First-principles data

When monoclinic diindium pentatelluride (No. 12) is calculated with MS0 (remark: doubtful: it includes the strain energy of another functional's geometry), the formation energy is -0.23 eV/atom. Measurements on In2Te5 (phase not stated) find a formation enthalpy of -175.3 kJ/mol (298.15 K).
When monoclinic ZrScRh10 (No. 12) is calculated with r2SCAN, the formation energy is -0.43 eV/atom.
We ran MS-PBEl on Mo2CrMn3 (R-3m) (remark: doubtful: the reference from which the result counts may be unsound) and found that its formation energy is 0.11 eV/atom.
When cubic LiYPdGe (No. 216) is calculated with MS2, the formation energy is -0.75 eV/atom.
We ran r2SCAN on cubic SnCoGe (No. 216) and found that its formation energy is 0.05 eV/atom.
When rhombohedral Lu2SiSe (No. 166) is calculated with HSE06 (remark: doubtful: it includes the strain energy of another functional's geometry), the formation energy is -1.37 eV/atom.
We ran HSE06 on orthorhombic Cu3Zn2Al (No. 65) and found that its formation energy is -0.17 eV/atom.
We ran OFR2 on orthorhombic KInSe (No. 63) and found that its formation energy is -0.61 eV/atom.
When rhombohedral SrSnSe2 (No. 166) is calculated with RPA@r2SCAN (remark: doubtful: it includes the strain energy of another functional's geometry), the formation energy is -1.33 eV/atom.
When hexagonal TaRuCo (No. 194) is calculated with LDA, the formation energy is -0.33 eV/atom.
We ran r2SCAN on YRu2P2 (I4/mmm) and found that its formation energy is -1.14 eV/atom.
We ran MACE-MPA-0 (machine-learned potential) on orthorhombic La2Pt2Al (No. 71) and found that its formation energy is -1.07 eV/atom.
We ran WC on cubic BaCa3Pd (No. 221) and found that its formation energy is -0.29 eV/atom.
When anatase (titanium dioxide) is calculated with LDA, the formation energy is -3.39 eV/atom. When it is measured, the formation enthalpy is -939.7 kJ/mol (anatase, 298 K).
We ran PBEsol on famatinite Cu3SbS4 and found that its formation energy is -0.27 eV/atom. In the lab, it shows a formation enthalpy of -248 kJ/mol (powder, 298 K, EMF).
When hexagonal LaAgCuAl3 (No. 187) is calculated with PBEsol, the formation energy is -0.42 eV/atom.